Simulation summary

HfZrN2O (I4mm, tetragonal) | DFT-PBEsol | bulk modulus B 161 GPa
Sr2PbO4-type Cd2SnO4 | DFT-PBEsol | frequency of the lowest Γ-point optical mode (negative values denote imaginary frequencies) 73.86 cm^-1 | isotropic average of the lattice thermal conductivity tensor at 300 K 6.137 W/(m·K) | orientation-averaged phonon thermal conductivity at 300 K for isotopically pure material 6.194 W/(m·K)
Al2PSb (P3m1, trigonal) | hybrid DFT (HSE06) | theoretical band gap 0.93 eV
Cs2RhClBr5 (I4mm) | DFT (r2SCAN) | mean atomic volume 33.6 Å^3/atom
Co2In3 (P-3m1) | PET-OMat-S (machine-learned potential) | frequency of the lowest Γ-point optical mode (negative values denote imaginary frequencies) 107.0 cm^-1
Zn2HfO4 (Cmmm) | M11-L | theoretical band gap 2.50 eV
Ga2AlPAs2 (I-4m2), +1.6% biaxial strain in the (001) plane, other dimensions held | DFT (r2SCAN) | average nearest-neighbor distance 2.440 Å | distance from arsenic to the closest atom in its first coordination shell 2.466 Å | longest As bond length in the first coordination shell 2.471 Å
Sr2CuO2F2 (I4/mmm, tetragonal) | BLYP+SOC | density of electronic states g(E) within roughly 0.2 eV on either side of the Fermi level 0.104 states/eV per atom
AgZn2InS4 (I-42m, tetragonal) | DFT-PBEsol (remark: doubtful) | average high-frequency dielectric constant 7.111 | directionally averaged long-wavelength refractive index 2.667
WV4C5 (P-6m2, hexagonal) | mBEEF | density of electronic states g(E) within roughly 0.2 eV on either side of the Fermi level 0.887 states/eV per atom
Mg6ZnO7 (I4/mmm, tetragonal) | DFT-PBEsol | elastic-constant Debye temperature TD 836.6 K
TaZrVN3 (P3, trigonal) | hybrid DFT (HSE06) | theoretical band gap 0.00 eV
CrFe2Pd2 (I4/mmm, tetragonal) | DFT (r2SCAN) (remark: doubtful) | lattice parameter along the a axis 2.712 Å | cell length c 18.63 Å | density ρ 9.125 g cm⁻³ | average nearest-neighbor distance 2.635 Å | distance from chromium to the closest atom in its first coordination shell 2.634 Å | longest Cr bond length in the first coordination shell 2.712 Å
ZrC (P6/mmm, hexagonal) | OFR2 | density of electronic states g(E) within roughly 0.2 eV on either side of the Fermi level 0.466 states/eV per atom
Nb2PtAl3 (Cmmm, orthorhombic), (001) in-plane biaxial strain of +1% | PET-OMAD-S (machine-learned potential) (remark: without LO-TO splitting) | ω_max(Γ) 344 cm^-1
HfTa2W3 (Cmm2, orthorhombic) | hybrid DFT (HSE06) | enthalpy of formation 0.09 eV/atom
BeCu2SnTe4 (I-4) | DFT-PBEsol (remark: without LO-TO splitting) | ω_max(Γ) 437 cm^-1
tetragonal ZrO2, at a pressure of 20 GPa | DFT (r2SCAN) | mean atomic volume 10.4 Å^3/atom [observed: ZrO2 (P42/nmc) at ambient pressure: volume 11.16 Å³/atom (diffraction)]
BaGa2Se2Te2 (Cccm) | PET-OMAD-S (machine-learned potential) | frequency of the lowest Γ-point optical mode (negative values denote imaginary frequencies) 29.36 cm^-1
LaHBr2 (R3m) | optB88-vdW | GH 16.77 GPa | Hill-averaged Young's modulus 41.83 GPa | elastic stiffness constant C11 86.10 GPa | elastic stiffness constant C12 21.41 GPa | elastic stiffness constant C13 9.92 GPa | elastic stiffness constant C33 29.76 GPa
NaBC (P6_3/mmc, hexagonal), (0001) in-plane biaxial strain of +3% | DFT (r2SCAN) | theoretical smallest valence-to-conduction band gap at the same k-point 1.585 eV
CuPb2As3 (Cc, monoclinic), (010) in-plane biaxial strain of -1.5% | DFT (r2SCAN) | mean atomic volume 27.0 Å^3/atom
LiRh2NiC (P4/mmm), on the lattice of MgRh2NiC | hybrid DFT (HSE06) | frequency of the lowest Γ-point optical mode (negative values denote imaginary frequencies) 59.36 cm^-1
Hf2CAs (P6_3/mmc, hexagonal) | rev-vdW-DF2 | density of electronic states g(E) within roughly 0.2 eV on either side of the Fermi level 0.525 states/eV per atom
LaScP2 (P4/mmm, tetragonal), keeping the LaYP2 lattice | WC | density of electronic states g(E) within roughly 0.2 eV on either side of the Fermi level 0.119 states/eV per atom
AgSc3As2Se2 (P-4m2) | DFT-PBEsol | electron effective mass m* 1.33 m0
Na2RaSiS4 (I-42m, tetragonal) | DFT (r2SCAN) | mh* (harmonic average over directions) 1.354 m0
Ge5S4Te (I-4m2, tetragonal) | DFT-PBEsol (remark: without LO-TO splitting) | ω_max(Γ) 208 cm^-1
Zn6SeSTe4 (I222, orthorhombic), (010) in-plane biaxial strain of -2.4% | Stillinger-Weber (force field) (remark: doubtful: it relaxed to a cell whose proportions differ from the given one's by over 8%) | frequency of the lowest Γ-point optical mode (negative values denote imaginary frequencies) 46.43 cm^-1
CaBiS2Br (C2/m, monoclinic) | rev-vdW-DF2 | mh* (harmonic average over directions) 2.314 m0 | GH 19.10 GPa | Hill-averaged Young's modulus 48.51 GPa | ν (Hill average) 0.270 | polycrystalline longitudinal sound velocity 3.541 km s⁻¹
Nb4CN (I-4m2) | hybrid DFT (HSE06) | theoretical band gap 0.00 eV
BaMnGa2Ge (P4/mmm, tetragonal), (100) in-plane biaxial strain of +2.4% | DFT-PBEsol | frequency of the lowest Γ-point optical mode (negative values denote imaginary frequencies) 94.55 cm^-1